First-principles data

Calculations on Pb2TiVO6 (P4/mmm) with DFT (LDA) yield a lattice constant a of 3.847 Å, a unit cell dimension c of 7.707 Å, a crystal density of 8.871 g/cc and a mean nearest-neighbour (NN) spacing of 2.073 Å.
With DFT-PBE, we obtain for Ge5SnN8 (Pm) (-1% biaxial strain parallel to (100)) a lattice constant a of 8.217 Å, a b-axis lattice constant of 3.139 Å, a unit cell dimension c of 8.201 Å, a crystal density of 5.317 g/cc, a mean nearest-neighbour (NN) spacing of 1.861 Å and a shortest bond length from Sn to its first coordination sphere of 1.976 Å.
Calculations on K2Zn3N2Te (P6/mmm) (at 1 GPa) with DFT (LDA) yield a lattice constant a of 6.128 Å, a crystal density of 3.874 g/cc, a mean nearest-neighbour (NN) spacing of 2.256 Å, a shortest bond length from Te to its first coordination sphere of 3.538 Å, a longest Te–X distance (X = first-shell neighbor) of 3.538 Å and a volume strain ε_V of -2.801 %.
With DFT-PBEsol, we obtain for BiAlO3 (R3m) (at 2.5 GPa) a lattice constant a of 5.327 Å, a unit cell dimension c of 6.654 Å, a crystal density of 8.652 g/cc, a mean nearest-neighbour (NN) spacing of 1.941 Å, a shortest bond length from Bi to its first coordination sphere of 2.283 Å and a longest Bi–X distance (X = first-shell neighbor) of 2.283 Å. Experimentally, BiAlO3 (perovskite, R3c) at ambient pressure has a density of 8.201 g/cm³ (from unit-cell volume).
Calculations on a sheet of Al2SeS with DFT-PBEsol yield a lattice constant a of 3.630 Å, a b-axis lattice constant of 6.276 Å, a mean nearest-neighbour (NN) spacing of 2.347 Å, an out-of-plane distance between the outermost atoms of 5.022 Å, a shortest bond length from Se to its first coordination sphere of 2.434 Å and a longest Se–X distance (X = first-shell neighbor) of 2.443 Å.
With DFT-PBE, we obtain for LiCuO (Cmme) a lattice constant a of 5.683 Å, a b-axis lattice constant of 6.097 Å, a unit cell dimension c of 4.413 Å, a crystal density of 3.757 g/cc and a mean nearest-neighbour (NN) spacing of 1.840 Å.
Calculations on Cs3As5O9 (P31m) with DFT-PBE yield a lattice constant a of 8.719 Å, a unit cell dimension c of 6.231 Å, a crystal density of 3.713 g/cc and a mean nearest-neighbour (NN) spacing of 1.997 Å. In the lab, it shows a = 8.455, c = 6.026 Å (single crystal, single-crystal X-ray diffraction).
Calculations on Tm2Cr3SnGe4 (C2/c) with DFT-PBE yield a lattice constant a of 11.32 Å, a b-axis lattice constant of 12.92 Å, a unit cell dimension c of 5.781 Å and an interaxial angle β in the conventional cell of 119.6 °.
Calculations on GaAlWO6 (P-421m) (-0.5% biaxial strain parallel to (001)) with DFT-PBE yield a lattice constant a of 4.565 Å, a unit cell dimension c of 8.880 Å, a crystal density of 6.759 g/cc, a mean nearest-neighbour (NN) spacing of 1.918 Å, a shortest bond length from Ga to its first coordination sphere of 1.968 Å and a longest Ga–X distance (X = first-shell neighbor) of 2.033 Å.
With DFT-PBEsol, we obtain for LaGa2 (P6/mmm) (+0.75% biaxial strain parallel to (0001)) a lattice constant a of 4.328 Å, a unit cell dimension c of 4.342 Å, a crystal density of 6.563 g/cc, a mean nearest-neighbour (NN) spacing of 2.769 Å, a shortest bond length from La to its first coordination sphere of 3.310 Å and a longest La–X distance (X = first-shell neighbor) of 3.310 Å. As measured, unstrained LaGa2 (P6/mmm) has a = 4.313, c = 4.415 Å (diffraction).
With PBE+D3(BJ), we obtain for TaSe2 (P63/mmc) a lattice constant a of 3.423 Å, a unit cell dimension c of 12.70 Å, a crystal density of 8.734 g/cc and a mean nearest-neighbour (NN) spacing of 2.595 Å. Measurements on it find a = 3.437 Å (2H) and a density of 8.66 g/cm³ (2H).
Calculations on a two-dimensional crystal of molybdenum(IV) telluride with DFT-PBEsol yield a lattice constant a of 3.483 Å, a mean nearest-neighbour (NN) spacing of 2.700 Å and an out-of-plane distance between the outermost atoms of 3.605 Å.